[r2SCAN] Sr6ZrO8 (space group Fm-3m): length of lattice vector a = 10.16 Å, ρ_calc = 4.714 g/cm3, mean distance to the closest neighbouring atom = 2.355 Å, average distance from Sr to its 6 nearest neighbors = 2.561 Å
[r2SCAN] AlB2-type ScB2: length of lattice vector a = 3.143 Å, c lattice constant = 3.524 Å [expt.: a = 3.148, c = 3.515 Å (295 K, quoted from earlier work)]
[r2SCAN] rhombohedral BaTiO3 (space group R3m), Ca substituting for Ba, 1 in 9: length of lattice vector a = 5.653 Å, c lattice constant = 6.967 Å, average nearest-neighbor distance at the 12-coordinate dopant site = 2.799 Å, relative change in volume per atom = -1.310 %
[r2SCAN] Sr2Pt3AuGa4 (space group C222), Si substituting for Ga (site 2 of 3), 1 in 12: length of lattice vector a = 6.324 Å, unit cell dimension b = 6.335 Å, c lattice constant = 10.03 Å, average nearest-neighbor distance at the 4-coordinate dopant site = 2.457 Å, relative change in volume per atom = -0.594 %
[r2SCAN] Ta2NbRu3 (space group P4/mmm): length of lattice vector a = 3.067 Å, c lattice constant = 10.17 Å, ρ_calc = 13.16 g/cm3, mean distance to the closest neighbouring atom = 2.695 Å, shortest interatomic distance = 2.635 Å
[HSE06] HgPo (space group P3121), cadmium at the mercury position (CdHg), 16.7% Cd: length of lattice vector a = 4.764 Å, c lattice constant = 10.53 Å, average nearest-neighbor distance at the 4-coordinate dopant site = 2.969 Å, relative change in volume per atom = 0.659 %
[r2SCAN] LiNbO3-type ZnTiO3 (space group R3c), Ru substituting for Zn, 1 in 8: length of lattice vector a = 5.064 Å, c lattice constant = 13.86 Å, average nearest-neighbor distance at the 6-coordinate dopant site = 2.093 Å, relative change in volume per atom = 0.061 %
[r2SCAN] Co4Al3Ge (space group Pmmm): length of lattice vector a = 2.854 Å, unit cell dimension b = 4.006 Å, c lattice constant = 8.005 Å